{"formula": "titanium gallium boride TiGaB", "sg": "#187", "case": "biaxially strained by -0.5% in the (0001) plane", "xc": "DFT-HSE06", "calculated bandgap energy [eV]": 0.00}
{"formula": "magnesium copper zinc selenide MgCuZn2Se4", "sg": "#121", "xc": "DFT-PBEsol", "volume [Å3/atom]": 22.6}
{"formula": "Pt3S2Se2Te2", "sg": "#8", "xc": "DFT-HSE06", "calculated bandgap energy [eV]": 0.00}
{"formula": "tin nickel nitride Sn3NiN", "sg": "#63", "xc": "optPBE-vdW", "calculated bandgap energy [eV]": 0.00}
{"formula": "Sb3GaS4Te2", "sg": "#8", "xc": "PET-OMAD-S+D3(BJ) (machine-learned potential)", "Poisson's ratio ν_H in the Hill approximation": 0.320}
{"formula": "Pb4S2SeTe", "sg": "P4mm", "xc": "v2-sregTM", "conduction-band effective mass [m_0]": 1.08}
{"formula": "Cu2TlGaSe4", "sg": "I-4", "xc": "DFT (LDA)", "bulk elastic modulus [GPa]": 71}
{"formula": "intermetallic Ta2W2Re", "sg": "#107", "xc": "PET-OMAD-S (machine-learned potential)", "c44 [GPa]": 103.8, "Poisson's ratio ν_H in the Hill approximation": 0.328, "longitudinal wave speed c_L in a polycrystal [km s⁻¹]": 4.554, "polycrystalline transverse sound velocity [km s⁻¹]": 2.303, "θ_D from the mean sound velocity [K]": 304.1}
{"formula": "lead iron niobium oxide Pb2FeNbO6", "sg": "#225", "xc": "revTPSS", "remark": "not the ground state", "formation energy [eV per atom]": -1.65}
{"formula": "intermetallic MnFe", "sg": "#187", "xc": "PET-OMAD-S (machine-learned potential)", "bulk elastic modulus [GPa]": 279}
{"formula": "intermetallic Ti2RuCu", "sg": "#225", "xc": "BEEF-vdW", "formation energy [eV per atom]": -0.35}
{"formula": "spinel In2CdO4", "xc": "DFT-PBEsol", "remark": "without LO-TO splitting", "highest phonon wavenumber at q = 0 (without LO–TO splitting) [cm-1]": 581}
{"formula": "NaCl2F", "sg": "#123", "xc": "DFT-r2SCAN", "calculated smallest valence-to-conduction band gap at the same k-point [eV]": 2.040}
{"formula": "GaNaSTe", "sg": "#9", "xc": "DFT-r2SCAN", "volume [Å3/atom]": 27.7}
{"formula": "TiCr2", "sg": "Fd-3m", "case": "+3% biaxial strain in the (001) plane", "xc": "OFR2", "density of states within about 0.2 eV of the Fermi energy [states/eV per atom]": 0.561, "strain-induced change in total energy [meV atom⁻¹]": 18.78, "average in-plane stress (σ_xx + σ_yy)/2 (tensile > 0) [GPa]": 7.497}
{"formula": "TaPt3", "sg": "Pm-3m", "xc": "DFT-HSE06", "remark": "without LO-TO splitting", "highest phonon wavenumber at q = 0 (without LO–TO splitting) [cm-1]": 163}
{"formula": "intermetallic W2VMo", "sg": "#225", "case": "lattice parameters set to Nb2VMo values", "xc": "DFT-HSE06", "remark": "without LO-TO splitting", "highest phonon wavenumber at q = 0 (without LO–TO splitting) [cm-1]": 274}
{"formula": "Mo3Al2Cu3", "sg": "P-4m2", "xc": "DFT-r2SCAN", "volume [Å3/atom]": 13.9}
{"formula": "1T-Gd2CCl2", "sg": "P-3m1", "xc": "r2SCAN+D3(BJ)", "volume [Å3/atom]": 22.4, "experiment": "volume = 23.20 Å³/atom (diffraction)"}
{"formula": "AuRaSeF", "sg": "#129", "case": "lattice parameters set to RaAuSF values", "xc": "DFT (LDA)", "lowest zone-center optical phonon frequency (negative if imaginary) [cm-1]": -43.97}
{"formula": "CuIn2PSe2", "sg": "I-4m2", "xc": "PET-OMat-S (machine-learned potential)", "formation energy [eV per atom]": -0.37}
{"formula": "intermetallic Pt3In2Cu", "sg": "#164", "xc": "DFT-PBEsol", "bulk elastic modulus [GPa]": 163}
{"formula": "zinc indium tin phosphide ZnIn2SnP4", "sg": "#121", "xc": "DFT (LDA)", "conduction-band effective mass [m_0]": 0.06}
{"formula": "ordered Sn0.5Ge0.25Si0.25", "sg": "#25", "case": "biaxially strained by +1.5% in the (001) plane", "xc": "AM05", "density of states within about 0.2 eV of the Fermi energy [states/eV per atom]": 0.069, "strain-induced change in total energy [meV atom⁻¹]": 3.445, "average in-plane stress (σ_xx + σ_yy)/2 (tensile > 0) [GPa]": 1.290}